{"compound": "CrFeBi2", "space_group": "No. 164", "method": "PBE", "density of states within about 0.2 eV of the Fermi energy [states/eV per atom]": 1.273, "average electron speed at the Fermi level [10⁵ m/s]": 2.662, "spin polarization near the Fermi level [%]": -46.51, "largest on-site spin moment [μ_B]": 2.916}
{"compound": "LiBeP", "space_group": "P4/nmm", "system": "on the lattice of LiBeAs", "method": "PBE", "C33 [GPa]": 69.98, "C44 [GPa]": 29.82, "ν (Hill average)": 0.207, "polycrystalline longitudinal sound velocity [km s⁻¹]": 6.596, "polycrystalline transverse sound velocity [km s⁻¹]": 4.009, "Debye temperature from elastic wave velocities [K]": 540.7}
{"compound": "tungsten(IV) telluride", "space_group": "No. 205", "method": "PBE", "density of states within about 0.4 eV of the Fermi energy [states/eV per atom]": 1.282}
{"compound": "Cu3TeS3Cl", "space_group": "R3m", "system": "-0.5% biaxial strain in the (11-20) plane", "method": "SevenNet-0 (machine-learned potential)", "volume [Å³ per atom]": 20.4, "lab value": "unstrained Cu3TeS3Cl (R3m): volume 20.34 Å³/atom (293 K, diffraction)"}
{"compound": "Ni2AlAs", "space_group": "No. 31", "method": "RPBE", "calculated band-gap energy [eV]": 0.00}
{"compound": "Al3V3N8", "space_group": "No. 6", "system": "+1.5% (100) biaxial strain, out-of-plane dimension fixed", "method": "PBEsol", "m_h* (harmonic average over directions) [m0]": 2.324, "E_strain [meV atom⁻¹]": 5.660, "average in-plane stress (tensile positive) [GPa]": 4.895}
{"compound": "TlSe-type thallium indium sulfide", "method": "r2SCAN", "volume [Å³ per atom]": 26.1, "lab value": "TlInS2 (P63/mmc): volume 23.43 Å³/atom (diffraction)"}
{"compound": "zinc-blende boron monophosphide", "system": "-3% (111) biaxial strain", "method": "r2SCAN", "calculated minimum direct band gap [eV]": 3.067, "lab value": "BP (F-43m): smallest direct gap 4.25 eV (film, photo- and electroreflectance)"}
{"compound": "Ga4TeSe3", "space_group": "No. 156", "system": "+2.4% uniaxial deformation along [11-20]", "method": "r2SCAN+rVV10", "E_strain [meV atom⁻¹]": 3.741, "uniaxial normal stress (compression negative) [GPa]": 1.957}
{"compound": "SnS", "system": "sheet, on the lattice of PbS", "method": "PBEsol", "calculated minimum direct band gap [eV]": 1.269}
{"compound": "GaVCSi", "space_group": "P3m1", "method": "vdW-DF-cx", "density of states within about 0.2 eV of the Fermi energy [states/eV per atom]": 0.638, "average electron speed at the Fermi level [10⁵ m/s]": 2.675, "spin polarization near the Fermi level [%]": 33.71, "largest on-site spin moment [μ_B]": 0.421}
{"compound": "WMo3Se5Te3", "space_group": "No. 156", "method": "AM05", "m_h* (harmonic average over directions) [m0]": 1.297}